## TiWO5 [I4mm], on the lattice of SnWO5
r²SCAN results
theoretical band gap: 0.98 eV

## BaSi$_{2}$ [P6/mmm], -1% strain applied along the [1$\bar{1}$00] axis
MACE-MPA-0 (machine-learned potential) results
average volume per atom: 25.6 A^3/atom
measured: unstrained BaSi2 (P6/mmm): volume 26.87 Å³/atom (diffraction)

## CuAu-I-type GaSb$_{0.5}$As$_{0.5}$
GGA-PBEsol results
average volume per atom: 26.2 A^3/atom

## HfSeTe, sheet
HSEsol results
theoretical smallest valence-to-conduction band gap at the same k-point: 1.279 eV

## LaTiO3 [P3m1], on the lattice of LaScO3
r²SCAN results
density of states at the Fermi energy: 0.411 states/eV per atom
spin polarization P close to the Fermi level: 100 %
largest single-site spin moment (m$_{max}$): 0.703 μB
measured: unstrained LaTiO3 (orthorhombically distorted perovskite, Pnma): ordered moment 0.46 μB (for Ti, neutron scattering)

## GaBP$_{2}$ [P$\bar{4}$m2]
AM05 results
directional harmonic mean hole mass ⟨1/m$_{h}$*⟩⁻¹: 0.236 m₀

## Al$_{3}$S$_{4}$ [Fd$\bar{3}$m], +3.38% shear deformation between [001] and [110]
GGA-PBE results
DOS within ~0.4 eV of E$_{F}$: 0.234 states/eV per atom

## TaFeLaNaO$_{6}$ [F$\bar{4}$3m]
r²SCAN results
average volume per atom: 12.2 A^3/atom

## W$_{2}$TaN$_{3}$ [Amm2], +3% biaxial (100) strain at constant perpendicular cell length
MACE-MPA-0 (machine-learned potential) results
strain energy E$_{s}$: 47.63 meV per atom
mean in-plane normal stress in the tension-positive convention: 21.56 GPa

## β-AlCuO$_{2}$, (010)-plane biaxial strain: +3%
HSE results
theoretical band gap: 2.12 eV

## WTiSi$_{4}$ [Amm2], -1% strain applied along the [100] axis
PET-MAD-S 1.6 (machine-learned potential) results
average volume per atom: 13.7 A^3/atom

## B$_{6}$Sb [R$\bar{3}$m]
GLLB-SC results
directional harmonic mean hole mass ⟨1/m$_{h}$*⟩⁻¹: 0.509 m₀

## CsCl-type CdGd [Pm$\bar{3}$m], using the CaCd cell parameters
GGA-PBEsol results
theoretical band gap: 0.00 eV

## MgCd2HgS4 [P3m1]
GGA-PBE results
directional harmonic mean hole mass ⟨1/m$_{h}$*⟩⁻¹: 0.306 m₀

## RuPdSi$_{2}$ [P2$_{1}$/m]
GGA-PBE results
cell parameter a: 5.644 Å
cell length b: 3.122 Å
c: 6.478 Å
density ρ: 7.671 g/cm^3
average nearest-neighbour interatomic distance: 2.436 Å
conventional unit cell angle β: 90.47 degrees

## TaY$_{3}$O$_{7}$ [Cmcm], using the Sc$_{3}$TaO$_{7}$ cell parameters
GGA-PBEsol results
directional harmonic mean hole mass ⟨1/m$_{h}$*⟩⁻¹: 1.959 m₀

## chalcopyrite GaAgTe$_{2}$
GGA-PBE results
elastic stiffness constant C$_{33}$: 55.79 GPa
elastic stiffness constant C$_{44}$: 21.73 GPa
Poisson's ratio (Hill): 0.336
v$_{L}$ (polycrystal): 3.404 km/s
aggregate shear-wave velocity V$_{S}$: 1.690 km/s
Debye characteristic temperature from elastic data: 177.4 K
measured: longitudinal speed of sound 2.99 km/s, Debye temperature 182 K (calorimetric, low-temperature heat capacity)

## Pb2SeTe [R-3m]
LDA results
remark: doubtful: it includes the strain energy of another functional's geometry
formation enthalpy: -0.44 eV per atom

## PdHf$_{2}$H$_{2}$ [I4/mmm], (001)-plane biaxial strain: +3%
GGA-PBE results
DOS within ~0.2 eV of E$_{F}$: 0.665 states/eV per atom
strain energy E$_{s}$: 5.743 meV per atom
mean in-plane normal stress in the tension-positive convention: 1.959 GPa

## MoHfN$_{2}$ [P$\bar{6}$m2]
GGA-PBEsol results
remark: without LO-TO splitting
top zone-centre optical mode: 555 1/cm

## Si2C3 [I-4m2], -2.4% uniaxial strain along [001]
r²SCAN results
cell parameter a: 2.990 Å
c: 20.80 Å
density ρ: 3.292 g/cm^3
average nearest-neighbour interatomic distance: 1.810 Å
shortest Si–neighbor distance in the first coordination shell: 1.843 Å
d$_{max}$ from Si to its first coordination shell: 1.848 Å

## Hf$_{8}$C$_{5}$ [R$\bar{3}$m]
GGA-PBE results
DOS within ~0.4 eV of E$_{F}$: 0.399 states/eV per atom

## ordered Ge$_{0.5}$Si$_{0.5}$O$_{2}$ [P$\bar{6}$m2]
r²SCAN results
average volume per atom: 18.7 A^3/atom

## C14 ScFe2 [P63/mmc]
MACE-MPA-0 (machine-learned potential) results
average volume per atom: 14.4 A^3/atom
measured: ScFe2 (Fd-3m): volume 14.53 Å³/atom (diffraction)

## Mn$_{2}$Te$_{3}$ [R$\bar{3}$c], (0001)-plane biaxial strain: +1.6%
HSE results
largest single-site spin moment (m$_{max}$): 3.951 μB

## InCe$_{3}$ [Pm$\bar{3}$m], (110)-plane biaxial strain: +1.5%
PET-OMat-S (machine-learned potential) results
average volume per atom: 29.0 A^3/atom

## Sb2SSeI2 [Pmn21], +2.4% uniaxial strain along [010]
PBE+D4 results
theoretical band gap: 1.40 eV

## GeBi$_{2}$Te$_{4}$ [R$\bar{3}$m], (0001)-plane biaxial strain: +1%
LDA results
average volume per atom: 31.3 A^3/atom
measured: unstrained GeBi2Te4 (R-3m): volume 29.61 Å³/atom (diffraction)

## Li$_{3}$Mg [P6$_{3}$/mmc]
GGA-PBE results
average volume per atom: 20.2 A^3/atom

## Cd$_{4}$SnS$_{4}$Se [I$\bar{4}$m2]
PET-OMAD-S (machine-learned potential) results
remark: without LO-TO splitting
top zone-centre optical mode: 275 1/cm

## Nb$_{2}$TaSrO$_{6}$ [Amm2]
PET-MAD-S 1.6 (machine-learned potential) results
average volume per atom: 12.7 A^3/atom

## RuMoWTa [F$\bar{4}$3m], (001)-plane biaxial strain: +1%
GGA-PBEsol results
density ρ: 14.93 g/cm^3
average nearest-neighbour interatomic distance: 2.728 Å
shortest Ta–neighbor distance in the first coordination shell: 2.728 Å
d$_{max}$ from Ta to its first coordination shell: 2.728 Å
relative change in the (001) interplanar spacing: -0.819 %